We ran WC on LaY3O4F4 (I4mm) and found that its calculated band gap is 4.66 eV.
We ran r²SCAN on triclinic Cs2Bi2O5 (P1) (uniaxial ε_[100] = -2.25%, ε_⊥ = 0) (remark: doubtful: this method may have relaxed the cell to another structure than the given one) and found that its static dielectric constant is 9.9.
When L12 MnNi3 (Pm-3m) (+1.6% biaxial strain in the (001) plane) is calculated with r²SCAN, the density of states within about 0.2 eV of the Fermi level is 0.495 states/eV per atom, the mean Fermi velocity is 4.621 10⁵ m/s, the spin polarisation near the Fermi level is -28.32 %, the largest spin moment on one atom is 3.642 μB, the energy relative to the unstrained cell is 4.317 meV/atom and the mean in-plane stress, positive in tension is 3.622 GPa. In the lab, unstrained MnNi3 (Pm-3m) shows an ordered moment of 3.2 μB (for Mn, ordered alloy).
We ran WC on tetragonal Ta3B2 (P4/mbm) and found that its density of states within about 0.2 eV of the Fermi level is 0.265 states/eV per atom.
When rhombohedral AuSbSe2 (R-3m) is calculated with GGA-PBEsol, the volume is 22.3 Å³/atom.
When InAlO3 (R3m) is calculated with r²SCAN, the electron effective mass is 0.29 m_e.
When rhombohedral Nb2Mo3 (R-3m) is calculated with PET-OMat-S (machine-learned potential), the lowest optical phonon at the zone centre (negative if imaginary) is 193.8 cm⁻¹.
When trigonal Mg2HgZnS4 (P3m1) is calculated with HSE, the formation energy is -1.08 eV/atom.
When cubic YCo4Ga (F-43m) (uniaxial strain ε = -2% along [001]) is calculated with GGA-PBEsol, the lowest optical phonon at the zone centre (negative if imaginary) is 107.1 cm⁻¹.
We ran GGA-PBEsol on rhombohedral CsRb2Au3As2 (R-3m) (remark: doubtful) and found that its mean electronic relative permittivity is 8.480 and its long-wavelength refractive index (mean over directions) is 2.912.
When orthorhombic GaAl2P3 (Imm2) (uniaxial strain ε = +2% along [100]) is calculated with PBEsol+D3(BJ), the calculated band gap is 1.35 eV.
We ran SevenNet-0 (machine-learned potential) on hexagonal Lu2Mg (P63/mmc) and found that its elastic constant C44 is 8.10 GPa, its Poisson's ratio (Hill average) is 0.409, its longitudinal speed of sound in a polycrystal is 2.796 km/s, its transverse speed of sound in a polycrystal is 1.099 km/s and its elastic Debye temperature is 122.9 K.
When In3GaTeSe2S (Cm) is calculated with SevenNet-0+D3(BJ) (machine-learned potential), the volume is 28.6 Å³/atom.
We ran GGA-PBEsol on rhombohedral SrUO4 (R-3m) (remark: without LO-TO splitting) and found that its highest zone-center phonon is 683 cm-1.
When rhombohedral Ti2Ru3Bi2 (R3m) is calculated with HSE, the lowest optical phonon at the zone centre (negative if imaginary) is 93.33 cm⁻¹.
We ran HISS+SOC on orthorhombic HfO2 (Pmn21) (applied [100]–[010] shear of +3.38%) and found that its calculated smallest direct gap is 6.509 eV. In the lab, unstrained HfO2 (monoclinic, P21/c) shows a smallest direct gap of 5.61 eV (powder, 300 K, diffuse reflectance).
We ran GGA-PBEsol on monoclinic SrPbZnO2ICl (Cm) and found that its bulk modulus is 29 GPa.
We ran PET-OMat-S (machine-learned potential) on trigonal RbCs5P2 (P3m1) and found that its bulk modulus is 10 GPa.
When monoclinic Rb2Ag2ThO4 (C2/m) is calculated with mBEEF (remark: doubtful: it includes the strain energy of another functional's geometry), the formation energy is -1.91 eV/atom.
When monoclinic HgMoO4 (C2/c) ((100) in-plane biaxial strain of -2.4%) is calculated with GGA-PBEsol, the volume is 13.2 Å³/atom. When unstrained HgMoO4 (C2/c) is measured, the volume is 13.58 Å³/atom (diffraction).
When Heusler ScCo2Sn is calculated with PBEsol+DMFT, the largest lasting moment of a d shell in the paramagnet is 0.494 μB, the largest instantaneous moment of a d shell is 1.436 μB and the mass enhancement of the quasiparticles is 2.076.
When NbWSSe3 (P3m1) is calculated with LDA (remark: doubtful: it includes the strain energy of another functional's geometry), the formation energy is -0.83 eV/atom.
We ran HSEsol on orthorhombic Ba2Sr2SSe3 (Pmmm) and found that its calculated band gap is 2.89 eV.
When orthorhombic La2Ir2Ni (Immm) is calculated with GGA-PBEsol, the density of states within about 0.2 eV of the Fermi level is 0.511 states/eV per atom, the shear modulus (Hill average) is 26.59 GPa, the Young's modulus (Hill average) is 74.47 GPa, the Poisson's ratio (Hill average) is 0.400, the longitudinal speed of sound in a polycrystal is 3.687 km/s and the transverse speed of sound in a polycrystal is 1.503 km/s.
When Ba2LaRuO6 (P-1) (-0.5% biaxial strain in the (100) plane) is calculated with HSE (remark: not the ground state), the calculated band gap is 2.20 eV.
We ran MACE-MPA-0 (machine-learned potential) on rhombohedral Mg2In3GaO8 (R-3m) ((11-20) in-plane biaxial strain of -2.4%) and found that its volume is 12.2 Å³/atom.
When paramontroseite VO2 (Pnma) is calculated with LDA, the density of states within about 0.4 eV of the Fermi level is 0.612 states/eV per atom, the spin polarisation near the Fermi level is 64.21 % and the largest spin moment on one atom is 0.974 μB.
When CdZn4SeTe4 (R3m) (-2.4% biaxial strain in the (10-10) plane) is calculated with HSE, the lowest optical phonon at the zone centre (negative if imaginary) is 25.19 cm⁻¹.
We ran GGA-PBEsol on monoclinic NbWGe2Si2 (C2/m) and found that its formation energy is -0.34 eV/atom.
We ran LDA on TiGe2 (I4/mmm) (on the lattice of WGe2) (remark: without LO-TO splitting) and found that its highest zone-center phonon is 238 cm-1.
We ran rVV10 on rhombohedral As2Te3 ((0001) in-plane biaxial strain of +0.8%) (remark: without LO-TO splitting) and found that its highest zone-center phonon is 179 cm-1. Experimentally, unstrained As2Te3 (R-3m) has a highest zone-centre phonon of 198.3 cm⁻¹ (powder, 295 K, Raman scattering).
When rhombohedral Al3B2P3N2 (R3m) is calculated with MACE-MPA-0 (machine-learned potential) (remark: without LO-TO splitting), the highest zone-center phonon is 731 cm-1.